## Ba2F8Mo (C2/m, No. 12)
r2SCAN+U results
E_VBM − E_VBM(opposite spin): 1.84 eV
absolute difference between majority- and minority-spin CBM energies: 1.13 eV

## Cs2Mg3AcF12 (R-3m)
HSE06 results
calculated energy band gap: 0.00 eV

## Pt8Y3Zn (R3m, No. 160)
r2SCAN results
unscreened Drude ħω_p: 3.43 eV
minimum Drude plasma frequency over polarization directions: 3.33 eV
total solar absorptance of an opaque surface: 42 %
luminous transmittance of a 10 nm thick film: 15 %
spectral width of the hyperbolic regime: 0.00 eV
mean imaginary dielectric constant ε₂ due to interband transitions at wavelengths of 800 to 2500 nm: 35

## Co2Hf3 (Immm, No. 71)
r2SCAN results
N(EF): 0.96 per eV per atom

## Ge4LaPt2Sr (Amm2, No. 38)
r2SCAN results
nearest-neighbour Pt–Ge distance: 2.46 Å
nearest-neighbour La–Ge distance: 3.29 Å
nearest-neighbour Sr–Ge distance: 3.33 Å

## Br8K3Tl5 (R-3m, No. 166)
r2SCAN+rVV10 results
calculated lowest direct bandgap including spin-orbit interaction: 2.29 eV

## CuS2Sb (C2/c, No. 15)
r2SCAN+rVV10 results
formation enthalpy: -0.17 eV per atom
experiment: CuS2Sb (Pnma): formation enthalpy -0.329 eV per atom (at 298 K, by electromotive force measurements)

## NbWMo2 (P4/mmm)
r2SCAN results
(ρλ)_max (worst transport axis): 8.25 ×10⁻¹⁶ Ω m²